MgSrLi2P2O8 (P-3) | DFT (PBE) | volume per atom: 11.0 Å^3/atom
AlScO3 (I4/mcm) | DFT (PBEsol) (remark: without LO-TO splitting) | top zone-centre optical mode: 907 cm-1
AuLaO2 (R-3m) | PBEsol+D3(BJ)+U | theoretical band gap Eg: 2.60 eV
cubic perovskite PbSnO3 (Pm-3m) | GW (G₀W₀@PBE) | theoretical lowest direct band-gap energy E_dir: 4.034 eV [lab value: PbSnO3 (Fd-3m): band gap 2.8 eV (powder, UV-vis diffuse reflectance)]
tetragonal TiBaO3 (P4mm), -2.4% (110) biaxial strain | DFT (PBEsol) | theoretical band gap Eg: 1.77 eV [lab value: TiBaO3 (P4mm): band gap 3.2 eV (undoped)]
Sc3GaZn2O8 (R-3m) | DFT (PBEsol) | volumetric mass density: 4.795 g/cc | mean NN distance: 2.018 Å | unit-cell edge length a: 6.145 Å | c-axis lattice parameter: 14.72 Å | mean distance d_avg of the 6 nearest atoms from the Sc site: 2.096 Å
ZnBe3S2Se2 (R3m) | DFT (PBEsol) | heat of formation: -0.84 eV/atom
Pb2SSe (R-3m), R-3m before relaxation | r2SCAN meta-GGA | volume per atom: 28.0 Å^3/atom
WNb (R-3m) | RPBE | electronic density of states near the Fermi level (within about 0.2 eV): 1.141 states/eV per atom
K2Hg3Ge2S8 (C2), +2.25% shear strain between [001] and [010] | PBE0@PBE | theoretical lowest direct band-gap energy E_dir: 3.722 eV
Sn6Mn6Zr (P6/mmm) | optB88-vdW (remark: doubtful: the average over energy may be far from the value at the Fermi level itself, and can even change the other way) | electronic density of states near the Fermi level (within about 0.4 eV): 0.580 states/eV per atom | spin polarization near the Fermi level: 0.35 %
NiLi (Pm-3m) | DFT (PBEsol) (remark: doubtful) | volume per atom: 10.9 Å^3/atom
TaBa2ScO6 (P4/mmm), ordered P4/mmm structure with 33% unlike-atom pairs | DFT (PBEsol) | volume per atom: 13.8 Å^3/atom
8H-SiC, +3% (10-10) biaxial strain | DFT (PBEsol) | electron effective mass m*: 0.38 mₑ [lab value: unstrained SiC (α, wurtzite, P63mc): electron mass 0.6 m_e]
InAlPSb (R3m) | DFT (PBEsol) | volume per atom: 27.0 Å^3/atom
RuZrC (P-62m), +2.4% (11-20) biaxial strain | BLYP (remark: doubtful) | E(ε) − E(0): 17.00 meV per atom
Zn2SeTe (R3m), +3% uniaxial strain along [0001], other dimensions held | r2SCAN meta-GGA | theoretical band gap Eg: 0.89 eV [lab value: unstrained ZnSe0.5Te0.5 (alloy, F-43m): band gap 2.12 eV]
rock-salt KCl (Fm-3m) | DFT (PBE) (remark: without LO-TO splitting) | top zone-centre optical mode: 125 cm-1 [lab value: highest zone-centre phonon 145.4 cm⁻¹]
CuO (P42/mmc) | DFT-LDA | volume per atom: 10.3 Å^3/atom [lab value: CuO (C2/c): volume 10.13 Å³/atom (diffraction)]
AlGaAsSb (R3m) | PET-OMat-S (machine-learned potential) | volume per atom: 26.7 Å^3/atom
NaBiTi2O6 (R3), -0.8% uniaxial strain along [0001] | r2SCAN meta-GGA | low-frequency dielectric constant: 82.9 [lab value: unstrained Bi0.5Na0.5TiO3 (alloy, perovskite, rhombohedral, R3c): static permittivity 705 (ceramic, 298 K, at 100 kHz, 95% dense, LCR meter)]
TaPtS3Se, sheet | DFT (PBEsol) | electronic density of states near the Fermi level (within about 0.2 eV): 0.617 states/eV per atom
ZrBr3 (P6_3/mcm), +1.6% (11-20) biaxial strain | r²SCAN+D3(BJ) | strain perpendicular to the (11-20) plane: -0.662 %
SnHfO4 (Cmmm), at 5 GPa | DFT (PBEsol) | lowest ω_opt(Γ) (< 0 if imaginary): 97.92 cm-1 | average electronic part of the relative permittivity: 4.471